Calculated properties

crystal & symmetry & functional & result & expt. \\
\hline
silver cadmium tin sulfide Ag2CdSnS4 & Pm & r2SCAN+rVV10 & ρ 4.90 g cm⁻³ & Ag2CdSnS4 (orthorhombic): density = 4.9521 g/cm³ (X-ray density) \\
NiTiTeO6 & P-31c & r2SCAN+U & EFG Vzz (Ni) -0.37 ×10²¹ V/m²; quadrupole asymmetry parameter for nickel 0.00; modulus of the nickel nuclear quadrupole coupling e²Qq/h 1.46 MHz; frequency of the uppermost Ni NQR line 0.732 MHz; EFG Vzz (Ti) 3.11 ×10²¹ V/m²; quadrupole asymmetry parameter for titanium 0.00 & - \\
CuInAt4 & I-4 & r2SCAN+rVV10 & energy separation ΔE to the next valence band 0.00 eV & - \\
PtAgAu4 & Cmc21 & r²SCAN & mean Bader effective charge QB of Pt -0.18 e; mean Bader effective charge QB of Ag 0.28 e; mean Bader effective charge QB of Au -0.03 e & - \\
lithium praseodymium ruthenium oxide LiPr2RuO6 & P21/c & r²SCAN & conduction-band density-of-states effective mass 3.7 m_0; effective density of states in the conduction band at 300 K 1.8e+20 per cm³; gap to the next-higher conduction band in the same spin channel 0.10 eV; effective mass (holes) 3.6 m_0; hole density-of-states effective mass 3.9 m_0; effective density of states at the valence band edge at 300 K 1.9e+20 per cm³ & - \\
Ca-Au-Zn compound CaAu8Zn2 & C2/m & r²SCAN & unscreened free-carrier plasma energy ħω_p 5.36 eV; minimum unscreened ħω_p over polarizations 4.61 eV; Q_LSP (−ε′/ε″) at 633 nm 0.87; solar absorptance at zero transmittance 28 %; luminous transmittance T_lum for a 10 nm thin film 25 %; width of the hyperbolic region 0.00 eV & - \\
rubidium silver oxide Rb6Ag2O & P63mc & r²SCAN & average volume of rubidium atoms by Bader partitioning 37.2 Å^3; average volume of silver atoms by Bader partitioning 69.8 Å^3; average volume of oxygen atoms by Bader partitioning 20.3 Å^3 & - \\
sodium strontium bromide NaSr3Br7 & Cmcm & r2SCAN+rVV10 & electron band mass 0.37 m_0 & - \\
Y6ScIn & P4/mmm & r²SCAN & logarithmic volume derivative of the magnetic moment 0.74; bulk modulus under hydrostatic loading 45.8 GPa & - \\
V-Pd-Ag compound V3PdAg & I4mm & r2SCAN + SOC & Pd orbital magnetic moment (spin quantization axis along [1 −1 0]) 0.001 Bohr magnetons; Pd orbital magnetic moment (spin quantization axis along [110]) 0.005 Bohr magnetons & - \\
C4H4O4Br2 & C2/c & r2SCAN+rVV10 & mean atomic volume 12.1 Å³/atom & volume = 13.24 Å³/atom (298 K, diffraction) \\
Sc2Mg2AuHgZn2 & P-4m2 & r²SCAN & DOS(EF) (with SOC) 0.29 per eV per atom & - \\